monoclinic ZnMoO4 (No. 15)
functional: r2SCAN+rVV10
V/N: 11.7 Å³ per atom
measured: ZnMoO4 (P-1): volume = 14.27 Å³/atom (diffraction)

tetragonal YSc2AlC (No. 123)
functional: DFT-HSE06
V/N: 19.9 Å³ per atom

rhombohedral Y4SeS2 (No. 166)
functional: rVV10
V/N: 24.5 Å³ per atom

monoclinic YInCu2Te4 (No. 10)
functional: DFT-r2SCAN
V/N: 28.2 Å³ per atom

Ca5Au4Mg (P4/mmm)
functional: SOGGA
V/N: 24.0 Å³ per atom

cubic TiMo2 (No. 227)
functional: LAK
V/N: 17.5 Å³ per atom

tetragonal SrMnSb2 (No. 129)
functional: DFT-PBEsol
V/N: 26.4 Å³ per atom

TaMoCo2 (P21/m)
functional: MACE-MPA-0 (machine-learned potential)
V/N: 13.4 Å³ per atom

orthorhombic SrPd5Ga2 (No. 71), (100)-plane biaxial strain: -1.2%
functional: DFT-HSE06
V/N: 17.9 Å³ per atom

cubic Cu (No. 229), at a pressure of 2 GPa
functional: DFT-HSE06
V/N: 11.8 Å³ per atom
measured: Cu (Fm-3m) at ambient pressure: volume = 11.81 Å³/atom (diffraction)

fluorite-type SnO2 (No. 225)
functional: DFT-r2SCAN
V/N: 10.9 Å³ per atom
measured: SnO2 (P42/mnm): volume = 11.91 Å³/atom (diffraction)

tetragonal BaCdO2 (No. 123)
functional: DFT (LDA)
V/N: 16.6 Å³ per atom
measured: BaCdO2 (Pnma): volume = 16.86 Å³/atom (diffraction)

tetragonal KLiCrO4 (No. 82)
functional: DFT-r2SCAN
V/N: 17.5 Å³ per atom
measured: KLiCrO4 (Pna21): volume = 15.01 Å³/atom (diffraction)

A15 Mo3Pt (Pm-3n), at 20 GPa
functional: LAK
V/N: 15.0 Å³ per atom
measured: Mo3Pt (Pm-3n) at ambient pressure: volume = 15.50 Å³/atom (diffraction)

PtIn2SnO6 (R3)
functional: DFT-HSE06
V/N: 12.7 Å³ per atom

hexagonal CrCo5 (No. 189)
functional: DFT-r2SCAN
remark: doubtful
V/N: 11.0 Å³ per atom

Cs2SrS2O8 (R-3m)
functional: DFT-HSE06
V/N: 17.1 Å³ per atom

hexagonal Sr2AuCuP2 (No. 187)
functional: HISS
V/N: 22.0 Å³ per atom

orthorhombic Ti3TaC3 (No. 63)
functional: DFT-PBEsol
V/N: 11.4 Å³ per atom

cubic HfOS (No. 198), -1.5% [001] uniaxial strain
functional: DFT-r2SCAN
V/N: 15.2 Å³ per atom

monoclinic KAuCdSe2 (No. 13)
functional: DFT-PBEsol
V/N: 27.8 Å³ per atom

tetragonal Sn2ZrPbO6 (No. 99), at a pressure of 7.5 GPa
functional: DFT-r2SCAN
V/N: 13.5 Å³ per atom

tetragonal La2CuAu3Sn4 (No. 115), (110)-plane biaxial strain: +1.6%
functional: DFT-PBEsol
V/N: 23.6 Å³ per atom

Rb2CoF4 (I4/mmm)
functional: PET-OMat-S (machine-learned potential)
V/N: 17.6 Å³ per atom

δ-NbNi3
functional: PET-OMAD-S (machine-learned potential)
V/N: 11.9 Å³ per atom
measured: volume = 12.44 Å³/atom (diffraction)

HfPtS3Te (P3m1)
functional: vdW-DF-C09
V/N: 22.0 Å³ per atom

cubic CrMn2Fe (No. 225)
functional: MS-PBEl
remark: doubtful
V/N: 12.3 Å³ per atom

triclinic Li2C2N2SeS (No. 1)
functional: DFT-HSE06
V/N: 22.2 Å³ per atom

C6H6In2F2O4 (P-1)
functional: r2SCAN+D4
V/N: 10.7 Å³ per atom

CaAu5 (P6/mmm)
functional: DFT-r2SCAN
V/N: 20.6 Å³ per atom

NaZrPO5 (C2/c), +2.4% biaxial strain in the (001) plane
functional: MACE-MPA-0 (machine-learned potential)
V/N: 13.8 Å³ per atom

monoclinic KNaPuCl6 (No. 8)
functional: DFT-PBEsol
V/N: 28.9 Å³ per atom